Comparing methods with experiment: volume

### C8H8ClNO (Cc)
| source | value | notes |
|---|---|---|
| r2SCAN+rVV10 | 10 Å³/atom | calculated |
| experiment | 10.90 Å³/atom | 297 K, diffraction |

### L12 PuPd3 (Pm-3m)
| source | value | notes |
|---|---|---|
| r2SCAN | 17.16 Å³/atom | calculated |
| PBEsol | 16.45 Å³/atom | calculated |
| MACE-MPA-0 (machine-learned potential) | 17.93 Å³/atom | calculated |
| experiment | 16.94 Å³/atom | diffraction |
| experiment | 17.29 Å³/atom | diffraction |
| experiment | 17.17 Å³/atom | diffraction |

### KBi2CuS4 (Cmc21)
| source | value | notes |
|---|---|---|
| PBE | 25.58 Å³/atom | calculated |
| r2SCAN | 24.9 Å³/atom | calculated |
| r2SCAN+rVV10 | 24.16 Å³/atom | calculated |
| r2SCAN+D3 | 24.06 Å³/atom | calculated |
| PBEsol | 23.88 Å³/atom | calculated |
| experiment | 24.71 Å³/atom | diffraction |

### beta-K2SO4-type Rb2CoCl4
| source | value | notes |
|---|---|---|
| r2SCAN+U+rVV10 | 29.31 Å³/atom | calculated |
| experiment | 30.68 Å³/atom | diffraction |

### NaTiF4 (Pbcn)
| source | value | notes |
|---|---|---|
| r2SCAN+U | 13.2 Å³/atom | calculated |
| r2SCAN+U+rVV10 | 12.98 Å³/atom | calculated |
| r2SCAN | 13.11 Å³/atom | calculated |
| experiment | 13.21 Å³/atom | diffraction |

### K3PO4·7H2O (P21)
| source | value | notes |
|---|---|---|
| r2SCAN | 10.03 Å³/atom | calculated |
| experiment | 10.09 Å³/atom | 100 K, diffraction |

### Li2BaMnV2O8 (P-3)
| source | value | notes |
|---|---|---|
| r2SCAN+U | 12.47 Å³/atom | calculated |
| experiment | 12.64 Å³/atom | 293 K, diffraction |

### BiCrO3 (C2/c)
| source | value | notes |
|---|---|---|
| PBE | 12.08 Å³/atom | calculated |
| r2SCAN+U | 11.91 Å³/atom | calculated |
| r2SCAN | 11.85 Å³/atom | calculated |
| r2SCAN+rVV10 | 11.7 Å³/atom | calculated |
| experiment | 11.77 Å³/atom | 80 K, diffraction |
| experiment | 11.77 Å³/atom | 50 K, diffraction |
| experiment | 11.79 Å³/atom | 130 K, diffraction |
| experiment | 11.78 Å³/atom | 7 K, diffraction |